DFT results

Crystal, Space group, Case, Theory, Remark, Result, observed
Ag3F7Ge, #160, -3% uniaxial strain along [11-20], evGW@r2SCAN, -, computed band gap Eg 4.23 eV, -
MnPb4Se4Te, #82, -, DFT-r2SCAN, -, formation energy from the elements -0.62 eV/atom, -
Ba2TiSnO6, Fm-3m, "-2.25% biaxial strain in the (001) plane, other dimensions held", AM05, -, strain energy per atom 17.52 meV atom⁻¹; mean in-plane stress (negative in compression) -9.909 GPa, -
Ge2TaTi6, #189, -, r2SCAN-L, -, volume 17.1 Å³/atom, -
C2HfN2TaTi2, #12, -, SevenNet-0 (machine-learned potential), -, formation energy from the elements -1.28 eV/atom, -
HfO4Sn, #115, -, MS2, -, volume 11.2 Å³/atom, -
MgNb2S4, #58, -, DFT-PBEsol, doubtful, conduction-band effective mass 0.54 m_0, -
C4Nb4Ta, #87, -, revTPSS, -, "near-Fermi-level density of states (DOS, window half-width ≈ 0.2 eV) 0.353 states/eV per atom", -
AgF6KPt, #149, +1% biaxial strain in the (0001) plane, DFT-r2SCAN, -, median optical transition energy 7.362 eV; strain energy per atom 0.647 meV atom⁻¹; mean in-plane stress (negative in compression) 0.586 GPa, -
CuPt6Zr, #123, at 8 GPa, DFT-PBEsol, -, reflectivity at 589 nm 59.22 %; real part of the complex refractive index at 589 nm 4.505; absorption index k at 589 nm 3.726; real part of the complex refractive index at 193 nm 1.334; absorption index k at 193 nm 1.886, -
ordered Hf0.25Zr0.5Ti0.25O2, #21, -3% biaxial strain in the (010) plane, evGW@r2SCAN, -, "computed direct gap Eg,dir 6.392 eV", -
Fe3Au5CoNi, Pm, on the lattice of Fe3Pt5CoNi, DFT-PBEsol, -, computed band gap Eg 0.00 eV, -
La2NiPb2Pd, #187, -, DFT-HSE06, -, "near-Fermi-level density of states (DOS, window half-width ≈ 0.2 eV) 0.594 states/eV per atom; modulus of rigidity (Hill average) 28.84 GPa; Hill Young's modulus EH 76.06 GPa; second-order elastic constant C11 131.1 GPa; second-order elastic constant C12 85.56 GPa; second-order elastic constant C13 48.04 GPa", -
carbon dioxide (CO2), #166, -, rVV10, doubtful: two programs disagree under rVV10, volume 13.7 Å³/atom, "CO2 (Pa-3): volume = 14.82 Å³/atom (150 K, diffraction)"
Cu5Ni2, #15, -, vdW-DF2, -, computed band gap Eg 0.00 eV, -
PdS6Zr2, #2, -, SevenNet-0+D3(BJ) (machine-learned potential), doubtful: it relaxed to a cell whose proportions differ from the given one's by over 8%; without LO-TO splitting, highest-frequency Γ mode without LO–TO splitting 471 cm⁻¹, -
FeHg, #123, on the lattice of PtFe, WC, -, net spin moment 0.00 μ_B/atom, -
Ag3Pt, #221, at 4 GPa, DFT-HSE06, "doubtful: the k-mesh, or the interpolation on it, may be too coarse", "near-Fermi-level density of states (DOS, window half-width ≈ 0.2 eV) 0.258 states/eV per atom; average band velocity magnitude at EF 11.20 10⁵ m/s", -
BiLuO6Sr2, #12, -, DFT (LDA), -, computed band gap Eg 1.89 eV, -
Ga2Pu, #191, -, DFT-r2SCAN, -, volume 20.1 Å³/atom, -
C4H10Br2CuN10, #2, -, rVV10, doubtful, reciprocal of the direction-averaged inverse hole effective mass 5.340 m_0, -
Mg2Cd3SeTe4, I4mm, -, DFT-r2SCAN, -, formation energy from the elements -0.67 eV/atom, -
CsSbTe2, #160, -, DFT (LDA), doubtful, reciprocal of the direction-averaged inverse hole effective mass 1.412 m_0, -
C4H3N3, Pc, "+4.5% uniaxial strain along [001], other dimensions held", N12, -, computed band gap Eg 4.35 eV, -
In4NPSb2, #160, +1.5% biaxial strain in the (0001) plane, MACE-MPA-0 (machine-learned potential), -, strain energy per atom 3.189 meV atom⁻¹; mean in-plane stress (negative in compression) 1.213 GPa, -
Cu3O4Zn, #223, -, BEEF-vdW, doubtful: it includes the strain energy of another functional's geometry, formation energy from the elements -0.66 eV/atom, -
BaPb4S5, #71, -, PET-MAD-S 1.6 (machine-learned potential), without LO-TO splitting, highest-frequency Γ mode without LO–TO splitting 236 cm⁻¹, -
KPH, P1, -, DFT-r2SCAN, -, formation energy from the elements -0.40 eV/atom, -
AsCsNa2Se4, #121, -, DFT-HSE06, -, "computed direct gap Eg,dir 2.445 eV; reciprocal of the direction-averaged inverse hole effective mass 1.541 m_0", -
ordered In0.4Ga0.6P0.8As0.2, #8, at 6 GPa, DFT-PBEsol, -, volume 21.1 Å³/atom, -
MgZnSn2P4O16, C2/m, -1.5% biaxial strain in the (001) plane, DFT-r2SCAN, -, lattice parameter along the a axis 14.88 Å; lattice parameter b 5.196 Å; unit-cell parameter c 7.960 Å; mass density 4.375 g/cc; mean nearest-neighbour (NN) spacing 1.599 Å; shortest O–neighbor distance in the first coordination shell 1.478 Å, -
CrWPt6, P-6m2, -, DFT-r2SCAN, doubtful: two programs disagree under PBEsol, net spin moment 0.41 μ_B/atom, -